{"compound": "AlNO4", "space_group": "P3221", "method": "PW91", "average electron effective mass [m_e]": 0.57}
{"compound": "MoSeTe", "system": "sheet, -2.4% biaxial strain in its plane", "method": "DFT-LDA", "remark": "doubtful", "IP [eV]": 5.69}
{"compound": "rutile WO2", "space_group": "P42/mnm", "method": "PET-OMAD-S (machine-learned potential)", "atomic volume [Å3/atom]": 11.0, "experiment": "WO2 (P21/c): volume 11.09 Å³/atom (diffraction)"}
{"compound": "Sr2MgWO6", "space_group": "P4/mbm", "method": "DFT (PBEsol)", "formation energy [eV per atom]": -2.69}
{"compound": "Ti2ReMoS8", "space_group": "P3m1", "method": "r2SCAN meta-GGA", "density of states within about 0.4 eV of the Fermi energy [states/eV per atom]": 0.307}
{"compound": "Al2PAs", "space_group": "P3m1", "system": "+3% (0001) biaxial strain", "method": "GFN1-xTB (tight binding)", "strain energy per atom [meV atom⁻¹]": 16.67, "average in-plane normal stress (+ tensile, − compressive) [GPa]": 3.893}
{"compound": "3C-SiC", "system": "under 12 GPa", "method": "DFT (PBEsol)", "atomic volume [Å3/atom]": 9.8, "experiment": "SiC (F-43m) at ambient pressure: volume 10.35 Å³/atom (diffraction)"}
{"compound": "TaW", "space_group": "Cmme", "system": "-0.5% biaxial strain in the (100) plane", "method": "r2SCAN meta-GGA", "atomic volume [Å3/atom]": 16.8}
{"compound": "W2SSeTe2", "space_group": "P3m1", "system": "under 2 GPa", "method": "r2SCAN+rVV10", "ΔV/V [%]": -3.932}
{"compound": "In2MoO6", "space_group": "P42/mnm", "method": "WC", "calculated energy gap [eV]": 0.90}
{"compound": "Zn2SSe", "space_group": "P3m1", "method": "HSE03", "calculated lowest direct band-gap energy E_dir [eV]": 2.331}
{"compound": "HgCd3S2Se2", "space_group": "P3m1", "method": "SevenNet-0 (machine-learned potential)", "elastic stiffness coefficient c44 [GPa]": 11.54, "Poisson's ratio ν_H in the Hill approximation": 0.368, "longitudinal wave velocity of the polycrystalline aggregate [km s⁻¹]": 3.398, "transverse wave speed c_T in a polycrystalline solid [km s⁻¹]": 1.551, "Debye temperature Θ_D from the average sound velocity [K]": 170.8}
{"compound": "Hf3Ni2Si3", "space_group": "Cmcm", "method": "PBE+SOC", "density of states within about 0.4 eV of the Fermi energy [states/eV per atom]": 0.479}
{"compound": "TiSiO4", "space_group": "Cmmm", "method": "r2SCAN meta-GGA", "calculated lowest direct band-gap energy E_dir [eV]": 1.494}
{"compound": "B1 ZnO", "method": "GW (G₀W₀@PBE)", "calculated lowest direct band-gap energy E_dir [eV]": 3.451, "experiment": "ZnO (P63mc): band gap 3.2 eV (300 K)"}
{"compound": "Rb2TaNbO6", "space_group": "Pmm2", "system": "under 20 GPa", "method": "GW (G₀W₀@PBE)", "calculated lowest direct band-gap energy E_dir [eV]": 2.960}
{"compound": "In2AsSb", "space_group": "P-4m2", "method": "PET-MAD-S 1.6 (machine-learned potential)", "bulk modulus K [GPa]": 49}
{"compound": "CuCo2Ni", "space_group": "Pmm2", "system": "[100], [001] shear strain component = +3.38%", "method": "DFT (PBE)", "⟨d_NN⟩ [angstrom]": 2.449, "shortest bond length from Ni to its first coordination sphere [angstrom]": 2.454, "distance from nickel to the furthest atom in its first coordination sphere [angstrom]": 2.532}
{"compound": "rocksalt SnS", "space_group": "Fm-3m", "method": "DFT-LDA", "atomic volume [Å3/atom]": 23.3, "experiment": "volume 24.39 Å³/atom (diffraction)"}
{"compound": "Pb3Zr2TiO9", "space_group": "Pm", "method": "r2SCAN meta-GGA", "atomic volume [Å3/atom]": 14.1}
{"compound": "Ga2S2Se", "space_group": "P-3m1", "method": "r2SCAN meta-GGA", "density of states within about 0.2 eV of the Fermi energy [states/eV per atom]": 0.326}
{"compound": "Lu", "space_group": "P63/mmc", "system": "-0.75% [0001] uniaxial strain", "method": "PET-OMAD-S (machine-learned potential)", "strain energy per atom [meV atom⁻¹]": 0.437, "σ (uniaxial, tension positive) [GPa]": -0.683}
{"compound": "RbLiNb2O6", "space_group": "R32", "system": "in the unit cell of KLiNb2O6", "method": "DFT (PBEsol)", "calculated energy gap [eV]": 1.66}
{"compound": "CaPbRu2O6", "space_group": "I-42m", "method": "DFT (PBE)", "density of states within about 0.2 eV of the Fermi energy [states/eV per atom]": 0.569, "spin polarisation of the electronic states near the Fermi level [%]": -39.02, "maximum atom-resolved spin moment [μB]": 1.186}